Calculated properties

lutetium molybdenum silicide (LuMo2Si2) (space group I4/mmm) was studied in PBEsol (remark: without LO-TO splitting), where its highest zone-center phonon equals 488 cm⁻¹. intermetallic TaMn4Ru (space group F-43m) was studied in BEEF-vdW (remark: without LO-TO splitting), where its highest zone-center phonon equals 307 cm⁻¹. Within PBEsol, RuNiPt2 (space group Fm-3m) (remark: without LO-TO splitting) is found to have a highest zone-center phonon of 189 cm⁻¹. Within PBEsol, intermetallic Nb5Mo3 (space group P4/mmm) (at 4.5 GPa) (remark: without LO-TO splitting) is found to have a highest zone-center phonon of 264 cm⁻¹. Within PBEsol, intermetallic Ti2Mo (space group Cmcm) (remark: without LO-TO splitting) is found to have a highest zone-center phonon of 262 cm⁻¹. Within r2SCAN+D3(BJ), 1T-TiS2 (space group P-3m1) (+2% uniaxial strain along [11-20], other dimensions held) (remark: without LO-TO splitting) is found to have a highest zone-center phonon of 370 cm⁻¹. Hf2ZrGa3 (space group Cmmm) (+1.5% biaxial strain in the (001) plane) was studied in HSE06 (remark: without LO-TO splitting), where its highest zone-center phonon equals 216 cm⁻¹. Within LDA, Ti3In (space group I4/mmm) (+1% uniaxial strain along [001]) (remark: without LO-TO splitting) is found to have a highest zone-center phonon of 270 cm⁻¹. 2H-Si0.5Ge0.5 (+3.6% shear strain between [11-20] and [0001]) was studied in LDA (remark: without LO-TO splitting), where its highest zone-center phonon equals 410 cm⁻¹. As measured, Si0.5Ge0.5 (diamond-type random alloy, Fd-3m) has a highest zone-centre phonon of 490 cm⁻¹ (film, 300 K, Raman scattering). Within r2SCAN, MgB2GeO6 (space group R-3) (remark: without LO-TO splitting) is found to have a highest zone-center phonon of 1251 cm⁻¹. BaHfAs2O8 (space group C2/m) (at 4 GPa) was studied in r2SCAN (remark: without LO-TO splitting), where its highest zone-center phonon equals 960 cm⁻¹. moncheite (platinum ditelluride) (-2.4% biaxial strain in the (0001) plane, other dimensions held) was studied in PBEsol (remark: without LO-TO splitting), where its highest zone-center phonon equals 181 cm⁻¹. Within PBEsol, lead cadmium tin selenide (Pb2CdSnSe4) (space group R3m) (+0.8% uniaxial strain along [0001]) (remark: without LO-TO splitting) is found to have a highest zone-center phonon of 157 cm⁻¹. intermetallic Ni5Ag (space group P4/mmm) (on the lattice of Pd5Ag) was studied in HSE06 (remark: doubtful: a control may not isolate what it is meant to, or may not be quite as described; without LO-TO splitting), where its highest zone-center phonon equals 227 cm⁻¹. strontium lead sulfide (SrPb3S4) (space group R-3m) (+1% uniaxial strain along [1-100], other dimensions held) was studied in r2SCAN (remark: without LO-TO splitting), where its highest zone-center phonon equals 247 cm⁻¹. Within SevenNet-l3i5 (machine-learned potential), barium lanthanum copper sulfide (BaLaCuS3) (space group Cmcm) (remark: without LO-TO splitting) is found to have a highest zone-center phonon of 288 cm⁻¹.